{"compound": "HfSiS4", "space_group": "I4_1/amd, No. 141", "method": "r²SCAN", "volume [Å³ per atom]": 20.7}
{"compound": "antifluorite Na2Se", "system": "uniaxial strain ∥ [001]: -3%", "method": "GGA-PBEsol", "volume [Å³ per atom]": 25.5, "measured": "unstrained Na2Se (Fm-3m): volume 26.31 Å³/atom (diffraction)"}
{"compound": "ScIn2GaN4", "space_group": "R-3m, No. 166", "method": "PET-OMat-S (machine-learned potential)", "volume [Å³ per atom]": 11.9}
{"compound": "fluorite-type CoSi2", "space_group": "Fm-3m", "method": "GGA-PBE", "volume [Å³ per atom]": 12.8, "measured": "volume 12.87 Å³/atom (diffraction)"}
{"compound": "ω-Ti", "system": "under biaxial strain of -1% in the (0001) plane", "method": "GFN1-xTB (tight binding)", "volume [Å³ per atom]": 18.0, "measured": "unstrained Ti (P63/mmc): volume 17.64 Å³/atom (diffraction)"}
{"compound": "B1 LaP", "method": "PET-OMAD-S (machine-learned potential)", "volume [Å³ per atom]": 26.9, "measured": "volume 27.34 Å³/atom (diffraction)"}
{"compound": "cubic Na3SbSe4", "system": "under biaxial strain of +1.5% in the (001) plane", "method": "rSCAN", "volume [Å³ per atom]": 26.5, "measured": "unstrained Na3SbSe4 (I-43m): volume 26.38 Å³/atom (diffraction)"}
{"compound": "layered LiCoO2", "method": "WC", "volume [Å³ per atom]": 8.1, "measured": "volume 8.04 Å³/atom (298 K, diffraction)"}
{"compound": "L12 AgAu3", "space_group": "Pm-3m, No. 221", "method": "PET-OMAD-S (machine-learned potential)", "volume [Å³ per atom]": 16.8}
{"compound": "full-Heusler TiNi2Sn", "system": "external pressure of 4 GPa", "method": "GGA-PBEsol", "volume [Å³ per atom]": 13.5, "measured": "TiNi2Sn (Fm-3m) at ambient pressure: volume 14.11 Å³/atom (diffraction)"}
{"compound": "L11 PtCu", "space_group": "R-3m, No. 166", "method": "GGA-PBEsol", "volume [Å³ per atom]": 13.4}
{"compound": "RuCuAl2", "space_group": "P4/mmm", "method": "PET-OMat-S (machine-learned potential)", "volume [Å³ per atom]": 13.4}
{"compound": "AlB2-type NbB2", "space_group": "P6/mmm", "system": "at 6 GPa", "method": "GGA-PBEsol", "volume [Å³ per atom]": 8.9}
{"compound": "rocksalt MgS", "method": "PET-OMat-S (machine-learned potential)", "volume [Å³ per atom]": 17.8, "measured": "volume 17.61 Å³/atom (diffraction)"}
{"compound": "ScAlN2", "space_group": "P3m1, No. 156", "method": "PET-OMat-S+D3(BJ) (machine-learned potential)", "volume [Å³ per atom]": 12.3}
{"compound": "Cs2AgAsBr6", "space_group": "Fm-3m, No. 225", "method": "WC", "volume [Å³ per atom]": 32.0}
{"compound": "Mo3Au", "space_group": "Fm-3m, No. 225", "method": "EAM (force field)", "volume [Å³ per atom]": 16.4}
{"compound": "CuAl", "space_group": "P3m1, No. 156", "method": "optB86b-vdW", "volume [Å³ per atom]": 13.8, "measured": "CuAl (C2/m): volume 14.03 Å³/atom (diffraction)"}
{"compound": "Ge", "system": "external pressure of 4.5 GPa", "method": "Tersoff (force field)", "volume [Å³ per atom]": 21.5, "measured": "Ge (Fd-3m) at ambient pressure: volume 22.64 Å³/atom (298 K, diffraction)"}
{"compound": "RhPtAl2", "space_group": "P4/mmm, No. 123", "method": "GGA-PBE", "volume [Å³ per atom]": 14.1}
{"compound": "PbTiSe3", "space_group": "P4mm, No. 99", "method": "SevenNet-0 (machine-learned potential)", "volume [Å³ per atom]": 28.4}
{"compound": "Mg2AgRh", "space_group": "Fm-3m, No. 225", "method": "GGA-PBEsol", "volume [Å³ per atom]": 15.9}
{"compound": "B2NP", "space_group": "Cm, No. 8", "system": "uniaxial strain ∥ [010]: +1.5%", "method": "PET-OMat-S+D3(BJ) (machine-learned potential)", "volume [Å³ per atom]": 9.6}
{"compound": "rock-salt NbC", "space_group": "Fm-3m", "method": "GGA-PBE", "volume [Å³ per atom]": 11.3, "measured": "volume 11.16 Å³/atom (diffraction)"}
{"compound": "TiNi", "space_group": "P4/nmm, No. 129", "method": "MACE-MPA-0 (machine-learned potential)", "volume [Å³ per atom]": 13.6, "measured": "TiNi (P21/m): volume 13.64 Å³/atom (diffraction)"}
{"compound": "CaHg2", "space_group": "P6/mmm, No. 191", "method": "PET-MAD-S 1.6 (machine-learned potential)", "volume [Å³ per atom]": 25.4}
{"compound": "zinc-blende CdS", "space_group": "F-43m", "method": "SCAN", "volume [Å³ per atom]": 25.1, "measured": "volume 24.81 Å³/atom (diffraction)"}
{"compound": "HgS", "space_group": "P3_121, No. 152", "method": "PET-OMAD-S (machine-learned potential)", "volume [Å³ per atom]": 20.4, "measured": "volume 23.55 Å³/atom (diffraction)"}
{"compound": "Ti2CSn MAX phase", "space_group": "P6_3/mmc, No. 194", "system": "uniaxial strain ∥ [0001]: +2%", "method": "GGA-PBEsol", "volume [Å³ per atom]": 14.7}
{"compound": "D019 MoRh3", "space_group": "P6_3/mmc, No. 194", "method": "GGA-PBEsol", "volume [Å³ per atom]": 13.8, "measured": "volume 14.02 Å³/atom (diffraction)"}
{"compound": "CaNi2Si2", "space_group": "I4/mmm, No. 139", "method": "DFT-LDA", "volume [Å³ per atom]": 14.5}
{"compound": "zinc-blende CdTe", "space_group": "F-43m", "system": "+1.5% biaxial strain in the (001) plane", "method": "r²SCAN", "volume [Å³ per atom]": 35.6, "measured": "unstrained CdTe (F-43m): volume 34.01 Å³/atom (diffraction)"}